{"formula": "La2N", "sg": "R-3m", "xc": "optB86b-vdW", "calculated bandgap [eV]": 0.0}
{"formula": "NaCaLuF6", "sg": "Imm2", "xc": "HSEsol", "calculated bandgap [eV]": 9.0}
{"formula": "Sr5Si2P6", "sg": "Pbam", "xc": "DFT-HSE06", "calculated bandgap [eV]": 0.9}
{"formula": "AgSbP2Te6", "sg": "R-3", "xc": "DD-r2SCANH with spin-orbit coupling", "calculated bandgap [eV]": 1.0}
{"formula": "BaCa2O3", "sg": "P-3m1", "xc": "DFT-HSE06", "calculated bandgap [eV]": 3.9}
{"formula": "ZrTaN", "sg": "P4/nmm", "xc": "DFT-HSE06", "calculated bandgap [eV]": 0.0}
{"formula": "RaGd2O4", "sg": "Pnma", "xc": "DFT-HSE06", "calculated bandgap [eV]": 4.8}
{"formula": "MgCrO4", "sg": "C2/m", "xc": "DFT-HSE06", "calculated bandgap [eV]": 3.9}
{"formula": "LaGaTeO6", "sg": "P-31c", "xc": "DD-RSH-CAM with spin-orbit coupling", "calculated bandgap [eV]": 7.0}
{"formula": "CsAuTe2Se", "sg": "C2/c", "xc": "r2SCAN+rVV10", "calculated bandgap [eV]": 0.9}
{"formula": "BaIn2Te2S2", "sg": "Cccm", "xc": "DFT-HSE06", "calculated bandgap [eV]": 2.5}
{"formula": "HeBa3In2O6", "sg": "I4/mmm", "xc": "DFT-HSE06", "calculated bandgap [eV]": 3.3}
{"formula": "Sr5Sn2P6", "sg": "Pbam", "xc": "DFT-HSE06", "calculated bandgap [eV]": 1.0}
{"formula": "RhPS", "sg": "P2_13", "xc": "DFT-r2SCAN", "calculated bandgap [eV]": 1.7}
{"formula": "MgZnSe2", "sg": "P-4m2", "xc": "DFT-HSE06", "calculated bandgap [eV]": 2.9}
{"formula": "Ta3SeI7", "sg": "P63mc", "xc": "DFT-HSE06", "calculated bandgap [eV]": 1.2}
{"formula": "IrSb2", "sg": "P2_1/c", "case": "start: r²SCAN", "xc": "GW (G₀W₀@r2SCAN)", "calculated bandgap [eV]": 0.8, "measured": "band gap 0.98 eV (polycrystal, from high-temperature transport measurements)"}
{"formula": "AgTaWO6", "sg": "Ima2", "xc": "DFT-HSE06", "calculated bandgap [eV]": 3.8}
{"formula": "Hf4Zr3N8", "sg": "C2/m", "xc": "DFT-HSE06", "calculated bandgap [eV]": 0.0}
{"formula": "CuIn15Sb8P8", "sg": "C2", "xc": "r2SCAN+rVV10", "calculated bandgap [eV]": 0.0}
{"formula": "CdSnSbP", "sg": "I2_12_12_1", "xc": "r2SCAN+rVV10", "calculated bandgap [eV]": 0.1}
{"formula": "KZnSb", "sg": "P6_3/mmc", "xc": "an optimally tuned hybrid with spin-orbit coupling", "calculated bandgap [eV]": 1.4}
{"formula": "SrPd2As2", "sg": "I4/mmm", "xc": "HSE06 with spin-orbit coupling", "calculated bandgap [eV]": 0.0, "measured": "band gap 0 eV (ThCr2Si2 type, collapsed tetragonal, a metal, no gap)"}
{"formula": "BiNbO4", "sg": "Pnna", "xc": "DFT-HSE06", "calculated bandgap [eV]": 4.3, "measured": "optical gap 3.08 eV (at an unstated temperature, by diffuse reflectance, on a polycrystal)"}